GGA-PBE predicts that monoclinic ordered W₀.₁₂₅Mo₀.₈₇₅N (P2/m) (under uniaxial strain of +2% in the [100] direction) has a lattice constant a of 5.056 Å, a lattice constant b of 2.842 Å, a lattice constant c of 11.39 Å, a density of 9.812 g/cm³, a mean distance to the nearest neighbour of 2.169 Å and a shortest distance from N to its first shell of neighbours of 2.151 Å.
Experiment gives CrB (Cmcm) a = 2.969, b = 7.858, c = 2.932 Å (diffraction, on the paper's own axes). Experiment gives unstrained CrB (orthorhombic (ξ), Cmcm) a density of 6.05 g/cm³ (pycnometry). GGA-PBEsol predicts that CrB (Cmcm) (-1.6% biaxial strain in the (001) plane) has a lattice constant a of 2.846 Å, a lattice constant b of 7.650 Å, a lattice constant c of 2.921 Å, a density of 6.560 g/cm³, a mean distance to the nearest neighbour of 1.950 Å and a shortest distance from Cr to its first shell of neighbours of 2.131 Å.
In experiments on SiS2 (Ibam), a = 5.564 Å (structure determination, on the paper's own axes) and the density is 2020 kg/m³ (298 K). PBE+D3(BJ) predicts that orthorhombic SiS₂ has a lattice constant a of 5.391 Å, a lattice constant b of 9.545 Å, a lattice constant c of 5.520 Å, a density of 2.156 g/cm³, a mean distance to the nearest neighbour of 2.140 Å and a shortest distance from Si to its first shell of neighbours of 2.140 Å.
In the lab, AuTa3 (Pm-3n) shows a = 5.222 Å (Cr3Si type). GGA-PBEsol predicts that A15 AuTa₃ has a lattice constant a of 5.176 Å, a density of 17.71 g/cm³, a mean distance to the nearest neighbour of 2.665 Å, a shortest distance from Au to its first shell of neighbours of 2.894 Å and a longest distance from Au to its first shell of neighbours of 2.894 Å.
GGA-PBE gives tetragonal InNi₆As (P4/mmm) ((001) in-plane biaxial strain of -1.5%) a lattice constant a of 3.616 Å, a lattice constant c of 7.432 Å, a density of 9.258 g/cm³, a mean distance to the nearest neighbour of 2.524 Å, a shortest distance from In to its first shell of neighbours of 2.557 Å and a longest distance from In to its first shell of neighbours of 2.674 Å.
GGA-PBEsol predicts that CoPdCu (P-3m1) (+0.75% biaxial strain in the (0001) plane) has a lattice constant a of 2.630 Å, a lattice constant c of 12.47 Å, a density of 10.18 g/cm³, a mean distance to the nearest neighbour of 2.551 Å, a shortest distance from Cu to its first shell of neighbours of 2.498 Å and a longest distance from Cu to its first shell of neighbours of 2.633 Å.
GGA-PBE gives rhombohedral ScKSTe (R3m) (under uniaxial strain of +0.75% in the [11-20] direction) a lattice constant a of 4.056 Å, a lattice constant c of 23.40 Å, a density of 3.624 g/cm³, a mean distance to the nearest neighbour of 2.867 Å, a shortest distance from S to its first shell of neighbours of 2.664 Å and a longest distance from S to its first shell of neighbours of 2.679 Å.
GGA-PBEsol predicts that trigonal AlIn₃PAs₃ (P3m1) has a lattice constant a of 4.186 Å, a lattice constant c of 13.76 Å, a density of 4.987 g/cm³ and a mean distance to the nearest neighbour of 2.528 Å.
GGA-PBE predicts that tetragonal VHfO₄ (I-4m2) ((001) in-plane biaxial strain of -3%) has a lattice constant a of 3.758 Å, a lattice constant c of 10.53 Å, a density of 6.555 g/cm³, a mean distance to the nearest neighbour of 1.955 Å, a shortest distance from O to its first shell of neighbours of 1.926 Å and a longest distance from O to its first shell of neighbours of 2.211 Å.
Experimentally, KCl (Fm-3m) has a = 6.29 Å (298 K) and a density of 2 g/cm³ (sylvite). GGA-PBEsol predicts that KCl has a lattice constant a of 6.249 Å, a density of 2.030 g/cm³ and a mean distance to the nearest neighbour of 3.124 Å.
In experiments on InFe2O4 ((1,1)-type, R-3m), a = 3.339 Å. GGA-PBEsol gives rhombohedral InFe₂O₄ (R-3m) (without spin polarization) a lattice constant a of 3.215 Å, a lattice constant c of 25.06 Å, a density of 6.450 g/cm³ and a mean distance to the nearest neighbour of 1.932 Å.
GGA-PBEsol predicts that monoclinic Al₂CuNi (P2/m) has a lattice constant a of 4.289 Å, a lattice constant b of 2.710 Å, a lattice constant c of 4.690 Å, a density of 5.776 g/cm³, a mean distance to the nearest neighbour of 2.525 Å and a β of the conventional cell of 111.7 °.